With r²SCAN, we obtain for monoclinic CaIr2O5 in Pm, monoclinic a volume of 11 Å³/atom.
With r²SCAN+rVV10, we obtain for orthorhombic La2WO6 in Pbca, orthorhombic a volume of 14 Å³/atom. Experimentally, La2WO6 (Pmn21) has a volume of 15.04 Å³/atom (298 K, diffraction).
Calculations on ErZrSbO5 in P21/c with r²SCAN+rVV10 yield a volume of 14 Å³/atom.
With r²SCAN+rVV10, we obtain for orthorhombic BiSbS in Pmmn, orthorhombic a volume of 28 Å³/atom.
Calculations on orthorhombic Zn3ZrO5 in Pca2_1, orthorhombic with r²SCAN yield a volume of 12 Å³/atom.
Calculations on monoclinic Pt3AgO in P2/m, monoclinic with r²SCAN yield a volume of 15 Å³/atom.
With r²SCAN, we obtain for RbNaCoMnSe3 in P-1 a volume of 27 Å³/atom.
Calculations on tetragonal Ba4CaGe in P4/nmm, tetragonal with r²SCAN yield a volume of 49 Å³/atom.
Calculations on Ti3H2Se3 in P-62m with r²SCAN yield a volume of 13 Å³/atom.
With r²SCAN, we obtain for LiFeRh4Al6 in P-3m1 a volume of 13 Å³/atom.
With r²SCAN, we obtain for orthorhombic Zr3B4 in Immm, orthorhombic a volume of 12 Å³/atom.
Calculations on BiScO2 in P-1 with r²SCAN+rVV10 yield a volume of 19 Å³/atom.
Calculations on monoclinic CuSeS3 in P2_1, monoclinic with r²SCAN+rVV10 yield a volume of 21 Å³/atom.
With r²SCAN+rVV10, we obtain for monoclinic WTeSe in Cm, monoclinic a volume of 23 Å³/atom.
Calculations on monoclinic Sb2O5 in C2/c, monoclinic with r²SCAN+rVV10 yield a volume of 11 Å³/atom. In the lab, it shows a volume of 11.37 Å³/atom (diffraction).
Calculations on cubic Th3P2N2 in I2_13, cubic with r²SCAN yield a volume of 19 Å³/atom.
With r²SCAN+U, we obtain for orthorhombic Ba2BiCoO5 in Pna2_1, orthorhombic a volume of 17 Å³/atom.
Calculations on monoclinic SiSb4 in P2_1/m, monoclinic (non-spin-polarized) with r²SCAN+rVV10 yield a volume of 30 Å³/atom.
With r²SCAN+U, we obtain for triclinic Li2CoMn7Fe2W4O24 in P1, triclinic a volume of 11 Å³/atom.
Calculations on rhombohedral Y2Fe5Co12 in R-3m, rhombohedral with r²SCAN yield a volume of 13 Å³/atom.
Calculations on orthorhombic BiFeO3 with r²SCAN+U yield a volume of 12 Å³/atom. As measured, BiFeO3 (R3c) has a volume of 12.36 Å³/atom (296 K, diffraction).
With r²SCAN, we obtain for LiBe2AlO4 in R3m a volume of 7 Å³/atom.
Calculations on Hf2TaFe8Al in P-4m2 with revTPSS yield a volume of 13 Å³/atom.
With r²SCAN, we obtain for Zr3Cd2B4 in R-3m a volume of 14 Å³/atom.
With r²SCAN+rVV10, we obtain for Mg3ZrO5 in Pc a volume of 10 Å³/atom.
With r²SCAN, we obtain for monoclinic Y2RuO6 in C2, monoclinic a volume of 13 Å³/atom.
With r²SCAN, we obtain for orthorhombic Ni2GaAl3O8 in C222_1, orthorhombic a volume of 9 Å³/atom.
Calculations on PdCu2Sb2 in P-3m1 with r²SCAN+rVV10 yield a volume of 18 Å³/atom.
Calculations on tetragonal Ca3Sb in P4/nmm, tetragonal with r²SCAN yield a volume of 35 Å³/atom.
Calculations on tetragonal BaFeZnAs2 in P4/nmm, tetragonal with revTPSS yield a volume of 21 Å³/atom.
With r²SCAN, we obtain for FeGa2Al in P42/m a volume of 15 Å³/atom.
Calculations on CrHf3N5 in P21/m with r²SCAN yield a volume of 12 Å³/atom.